Simulation summary

MACE-MPA-0 (machine-learned potential) run on barium gold gallium germanide (Ba2Au4GaGe3) in P-4m2, no. 115 finished: cell volume per atom = 23.5 A^3/atom
PBEsol run on tantalum nickel germanide (TaNiGe) in P4/nmm, no. 129 finished: cell volume per atom = 14.0 A^3/atom
PBEsol run on iron disilicide in C2/m, no. 12 finished: cell volume per atom = 12.0 A^3/atom; vs expt.: FeSi2 (P4/mmm): volume = 12.47 Å³/atom (diffraction)
PBEsol run on BaVS2H in P4/mmm finished: cell volume per atom = 18.0 A^3/atom